formula	space group	theory	result	lab value
Zr6CSn	R-3	r2SCAN+SOC	E_f -0.44 eV/atom	-
demicheleite-(I) (bismuth sulfide iodide)	Pnma	r2SCAN+D3(BJ)	volume per atom 31.1 Å³ per atom	volume 29.62 Å³/atom (diffraction)